DFT results

Ba6AgN (R-3), neutral B interstitial, 32-atom cell by PBEsol => max. displacement of host atoms 1.207 Å
MoRuNi, (010) slab, thickness t ≈ 8 Å (ordered-cell indices), Cu substitution at the outermost Ni sites by HISS => theoretical energy gap 0.00 eV
Ca3Mg2Al7 (C2/m), (100) surface, 9.2 Å film by r2SCAN (remark: doubtful: it includes the strain energy of another functional's geometry) => specific surface energy 0.88 J/m^2
LaNbMnGe2 (I-4m2) by BEEF-vdW (remark: doubtful: it includes the strain energy of another functional's geometry) => enthalpy of formation -0.46 eV per atom
BSi2P (I-42d), phosphorus-site antimony, substitution level 1/16 by LDA (remark: doubtful: it includes the strain energy of another functional's geometry) => substitution energy 1.92 eV
Ta4Nb3 (P6/mmm) by OFR2 => enthalpy of formation 0.14 eV per atom
V4Mo3(0001) surface (R-3m), film 18.6 angstroms in thickness by LDA => electronic density of states near the Fermi level (within about 0.2 eV) 0.914 states/eV per atom
Ba2Sr2Zn3F14 (P3) by r2SCAN => energy of mixing ΔE_mix (reference states: Sr4Zn3F14 and Ba4Zn3F14, both in space group P-62m) 3.197 meV per atom
SrCu4Ga4 (I4/m) by PET-OMat-S (machine-learned potential) => atomic volume 18.2 A^3/atom
langasite-type Ca3Al3Si2TaO14, neutral oxygen vacancy (next to 1 Al and 1 Si), 46-atom simulation cell by r2SCAN+rVV10 => theoretical maximum gap around the Fermi energy 3.957 eV, theoretical E_LUMO − E_HOMO 3.957 eV
Ga6Al9As2P10Sb3 (P1), far pair by LDA (remark: doubtful: it includes the strain energy of another functional's geometry) => pairwise interaction energy ΔE_int (positive = repulsive) 0.019 eV
Ca3YAu4 (Im-3m), calcium-site magnesium, substitution level 1/12 by LDA (VWN) => electronic density of states near the Fermi level (within about 0.4 eV) 0.629 states/eV per atom
Co2AgAl (P-6m2), silver-site zinc, substitution level 1/9 by PBEsol => lattice constant a 2.662 Å, length of lattice vector c 8.172 Å, average distance from the dopant site to its 12 nearest neighbors 2.655 Å, change in average atomic volume -1.088 %
Ti11PbAu4 (Cc), middle pair by HSE06 => electronic density of states near the Fermi level (within about 0.4 eV) 0.684 states/eV per atom
Pt3Cu2(110) surface (P4/m), film 17.2 angstroms in thickness by MACE-MPA-0 (machine-learned potential) => specific surface energy 1.92 J/m^2
fergusonite yttrium orthoniobate, niobium-site cobalt, substitution level 1/4 by PBEsol => net magnetic moment of the simulation cell (spin only) 4 μB, highest spin magnetic moment among all atomic sites 2.281 μB
tolovkite (IrSbS) (P213), (001) surface, 15.1 Å film by HISS => theoretical minimum direct band gap 1.432 eV
CsSnF3 (Pnma), neutral F vacancy (site 2 of 3), 40-atom cell, from the pure elements by r2SCAN+D3(BJ)-ATM (remark: doubtful: it includes the strain energy of another functional's geometry) => E_form 5.18 eV
Pd2AuSi4 (R-3m) by PET-OMAD-S (machine-learned potential) => lowest ω_opt(Γ) (< 0 if imaginary) 31.17 cm^-1
gallium monosulfide (R-3m), sulfur-site molybdenum, substitution level 1/14 by PBE0 (remark: doubtful: the run may have ended in a false, metastable or unconverged electronic or spin state) => theoretical maximum gap around the Fermi energy 1.469 eV, theoretical E_LUMO − E_HOMO 0.000 eV; vs measured: GaS (3-layer polytype, R-3m): band gap = 2.55 eV (film, room-temperature photoluminescence)
Au3Sn2Bi (P2_1/m) by LDA => electronic density of states near the Fermi level (within about 0.4 eV) 0.426 states/eV per atom
BaAu2GeTe4(010) surface (I222), film 7.9 angstroms in thickness by r2SCAN => specific surface energy 0.16 J/m^2
GdBiSO2 (Cm) by MACE-MPA-0 (machine-learned potential) => Debye temperature from elastic constants 203.3 K
ScAuSn, (10-10) slab, ≈8-Å-thick layer, indices in the ordered crystal's lattice basis by LDA => electronic density of states near the Fermi level (within about 0.2 eV) 0.696 states/eV per atom